* InGaNSb in P3m1, (11-20) surface, 5.8 Å film: r2SCAN meta-GGA CBM depth below vacuum 4.63 eV
* ordered WS1.5Se0.5 in Cm, No. 8, 2D sheet, 2 ML: PBE+D3(BJ) (remark: doubtful) CBM depth below vacuum 3.73 eV
* ordered Mg0.5Cd0.5S0.5Se0.5(11-20) surface in P3m1, No. 156, film 10.4 angstroms in thickness: RPBE+D3 CBM depth below vacuum 3.75 eV
* ZrTiO4 in I-4m2, (100) surface, 7.8 Å film: DFT (PBEsol) CBM depth below vacuum 3.94 eV
* WSSe in P-3m1, No. 164, 2D sheet, 2 ML: r2SCAN+rVV10 (remark: doubtful) CBM depth below vacuum 3.40 eV
* ordered Ba0.5Ca0.5Ga2P2(11-20) surface in P-3m1, No. 164, film 7.9 angstroms in thickness: revPBE CBM depth below vacuum 2.69 eV
* ordered InSe0.5S0.5(100) surface in Pmn2_1, No. 31, film 4.0 angstroms in thickness: DFT (PBEsol) CBM depth below vacuum 4.24 eV
* monoclinic HfO2 in P21/c, (010) surface, 5.2 Å film: DFT (PBE) CBM depth below vacuum 1.82 eV; vs experiment: HfO2 (phase not stated): electron affinity 2.5 eV
* In3Al2P2As3 in R3m, (11-20) surface, 4.1 Å film: HSE06 hybrid DFT CBM depth below vacuum 3.38 eV
* GaAlSb2 in Pmc21, (010) surface, 15.0 Å film: HSE06@PBE CBM depth below vacuum 3.73 eV
* cristobalite-type GeO2(001) surface in P4_12_12, No. 92, film 10.8 angstroms in thickness: rSCAN CBM depth below vacuum 5.68 eV
* Cd2V2O7(110) surface in C2/m, No. 12, film 5.5 angstroms in thickness: TPSS CBM depth below vacuum 4.62 eV
* ordered GaTeCl0.5I0.5 in P2/m, No. 10, 2D sheet, 4 ML: PBE+D3(BJ) CBM depth below vacuum 4.13 eV
* WS2 in P63/mmc, sheet, 1 layer: DFT-LDA CBM depth below vacuum 3.66 eV; vs experiment: WS2 (R3m): electron affinity 3.62 eV (film, 1 layer, inverse photoemission with UPS)
* Y2O3 in R-3c, (0001) surface, 5.0 Å film: PBE0@PBE CBM depth below vacuum 0.76 eV; vs experiment: Y2O3 (Ia-3): electron affinity 1.84 eV
* Hg2MgSeTe2(100) surface in I-4m2, No. 119, film 6.9 angstroms in thickness: rSCAN CBM depth below vacuum 4.43 eV